Computed values

## Co8Al3C (P422)
PBEsol results
net magnetic moment μ: 0.68 μB/atom

## V2Co3 (I4/mmm), pressurized to 16 GPa
r²SCAN results
a-axis lattice constant: 2.481 angstrom
lattice parameter c: 17.43 angstrom
density: 8.631 g/cm^3
mean nearest-neighbour (NN) spacing: 2.415 angstrom
minimum first-shell distance around V: 2.453 angstrom
maximum first-shell bond length around vanadium: 2.552 angstrom

## SrNiGeN (P4/nmm)
HSEsol+SOC results
theoretical band gap: 0.00 eV

## Cd3ZnS3Te (Pm)
MACE-MPA-0+D3(BJ) (machine-learned potential) results
heat of formation: -0.62 eV/atom

## ScHfRuCu (F-43m)
r²SCAN results
DOS within ~0.2 eV of EF: 0.526 states/eV per atom
average electron speed at the Fermi level: 4.982 10⁵ m/s
Drude plasma energy ħω_p averaged over directions: 4.670 eV
(ρλ)_avg over directions: 12.38 10⁻¹⁶ Ω m²

## Ga4Al2BSb7 (R3m)
LDA results
remark: doubtful: it includes the strain energy of another functional's geometry
heat of formation: 0.03 eV/atom

## Mg3CuZn2 (P4/mmm)
PBEsol results
DOS within ~0.2 eV of EF: 0.304 states/eV per atom
Drude plasma energy ħω_p averaged over directions: 8.333 eV
ab-plane unscreened plasma frequency: 8.291 eV
ħω_p,c: 8.417 eV
(ρλ)_avg over directions: 8.771 10⁻¹⁶ Ω m²
resistivity–mean free path product in the basal plane: 8.762 10⁻¹⁶ Ω m²

## IrWO4 (I41md)
AM05 results
DOS within ~0.4 eV of EF: 0.457 states/eV per atom
maximum site-projected spin moment: 0.000 Bohr magnetons

## K2NaLiZn2O4 (Cm)
MACE-MPA-0 (machine-learned potential) results
K0: 36 GPa

## Ga5PAs4 (I-4m2)
PET-OMAD-S+D3(BJ) (machine-learned potential) results
remark: without LO-TO splitting
maximum zone-center phonon frequency (no LO-TO splitting): 355 cm-1

## MgMnTeO6 (P312)
PBEsol+SOC results
remark: not the ground state
maximum site-projected spin moment: 2.642 Bohr magnetons
maximum absolute m_orb over all atomic sites: 0.020 Bohr magnetons

## La2Ir2Au (Immm)
vdW-DF-cx results
remark: doubtful: it includes the strain energy of another functional's geometry
heat of formation: -0.63 eV/atom

## HfF4 (Fdd2)
PBEsol results
remark: without LO-TO splitting
maximum zone-center phonon frequency (no LO-TO splitting): 661 cm-1

## chalcopyrite AgInS2
HISS results
theoretical band gap: 2.09 eV
measured: band gap = 1.87 eV (300 K)

## Rb2CaThS4 (P2/m)
PBEsol results
theoretical minimum direct energy gap: 2.338 eV

## ZnCdOS (Cc)
SG4 results
average volume per atom: 17.4 Å3/atom

## Ti3Mo3Al2 (Pmm2)
PBEsol results
theoretical band gap: 0.00 eV

## TiNiAl4 (Amm2)
PBEsol results
average volume per atom: 14.3 Å3/atom

## Ca2ZnO3 (C2/m)
rigid-ion Morse (force field) results
K0: 129 GPa

## Cd2Hg2ZnS5 (Cm)
PET-MAD-S 1.6 (machine-learned potential) results
modulus of rigidity (Hill average): 16.96 GPa
aggregate Young's modulus Y (VRH): 46.52 GPa
Poisson's ratio νH in the Hill approximation: 0.371
speed of sound (longitudinal, polycrystalline): 3.778 km/s
isotropic aggregate VS: 1.710 km/s
ΘD (elastic): 197.9 K

## HfSc3Ga4Sb4 (I4mm)
PBEsol results
theoretical band gap: 0.00 eV

## LaScCS (R3m)
MS-PBEl results
theoretical band gap: 0.54 eV

## Os (P63/mmc)
PET-OMAD-S (machine-learned potential) results
average volume per atom: 13.9 Å3/atom
measured: volume = 13.99 Å³/atom (diffraction)

## Si5C (I-4m2), pressurized to 10 GPa
MEAM (force field) results
average volume per atom: 15.5 Å3/atom